formula, symmetry, case, functional, remark, volume [Å³/atom], experiment
LaRh3B, Pm-3m, -, CHGNet 0.3.0 (machine-learned potential), -, 15.8, volume = 15.42 Å³/atom (diffraction)
tetragonal MgSiBi₂, "P4/mmm, #123", -, MS-B86bl, -, 24.9, -
Ta4Mn3, I4/mmm, -, PBEsol, -, 14.4, -
tetragonal SrMg₂InGe, "I4mm, #107", -, BEEF-vdW, -, 26.4, -
monoclinic LaAlTeSe, "Pm, #6", -, PET-MAD-S 1.6+D3(BJ) (machine-learned potential), -, 27.4, -
triclinic SrCaCo₄Al₄N₈, "P1, #1", -, SevenNet-0 (machine-learned potential), -, 11.4, -
monoclinic CoNi₂Cu₅, "C2/m, #12", -, MACE-MPA-0 (machine-learned potential), -, 11.6, -
Li2CdGeSe2Te2, Fmm2, -, PBEsol, -, 27.1, -
rhombohedral Ga₂Al₅P₄As₃, "R3m, #160", -, PBEsol, -, 21.4, -
orthorhombic Hg₃ZnS₄, "Amm2, #38", ordered Imm2 structure, Stillinger-Weber (force field), -, 23.7, -
monoclinic AsSb, "C2/m, #12", -, r²SCAN+rVV10, -, 26.3, AsSb (R-3m): volume = 25.35 Å³/atom (diffraction)
orthorhombic Ca₂LaPt₂PdGa₃, "Amm2, #38", pressure: 3 GPa, r²SCAN+SOC, -, 19.8, -
tetragonal PdAu₄Ag₃, "I4/mmm, #139", "biaxial ε_∥ = -1.2%, (001) plane", PBEsol, -, 16.4, -
orthorhombic SiO₂, "Ama2, #40", pressure: 16 GPa, PBEsol, -, 11.0, SiO2 (P3221) at ambient pressure: volume = 12.55 Å³/atom (diffraction)
tetragonal Mg₃Hg₂Se₅, "I4̄m2, #119", "biaxial ε_∥ = -0.75%, (001) plane", r2SCAN, -, 27.4, -
monoclinic Ba₄W₂SO₇, "C2/m, #12", -, HSE06, -, 16.7, -
tetragonal TiPd₂, "I4/mmm, #139", -, PBEsol, -, 14.9, -
SO2, P21, at 1.5 GPa, r²SCAN+D3(BJ), -, 15.6, "SO2 (Aea2) at ambient pressure: volume = 18.45 Å³/atom (143 K, diffraction)"
orthorhombic RbCuCaS₂, "Cmme, #67", -, PBEsol, -, 28.0, -
cubic LuPt₂Al, "Fm3̄m, #225", -, r²SCAN+SOC, -, 17.1, -
trigonal FeNi₂, "P3̄m1, #164", -, EAM (force field), -, 11.1, -
monoclinic Li₃NbO₄, "P2/c, #13", -, PET-OMAD-S (machine-learned potential), -, 9.2, "Li3NbO4 (C2/m): volume = 9.48 Å³/atom (300 K, diffraction)"
BaCa5O6, C2/m, -, rigid-ion Morse (force field), -, 14.7, -
tetragonal CsNaMg₂P₂, "P4mm, #99", -, MACE-MPA-0 (machine-learned potential), -, 27.5, -
monoclinic Hf₃Si₅Ge, "C2, #5", -, PBEsol, -, 16.0, -
tetragonal ScNbMnFe, "P4₂/mmc, #131", -, MS-PBEl, doubtful, 14.5, -
CuGaSi2O6, R3, -2% biaxial strain in the (0001) plane, BLYP, -, 9.4, -
tetragonal Ti₂Fe₂Rh₂InAl, "P4̄m2, #115", -, BEEF-vdW, -, 14.2, -
CuVO3, Im-3, -, r2SCAN, -, 9.4, -
rhombohedral Hf₂Cr₃Fe, "R3̄m, #166", -, r2SCAN, -, 14.4, -
trigonal RuNi₂Al₃, "P3̄m1, #164", "biaxial ε_∥ = -0.75%, (112̄0) plane", PBEsol, -, 12.1, -
MgC2, P42/mnm, -, PBEsol, -, 12.6, -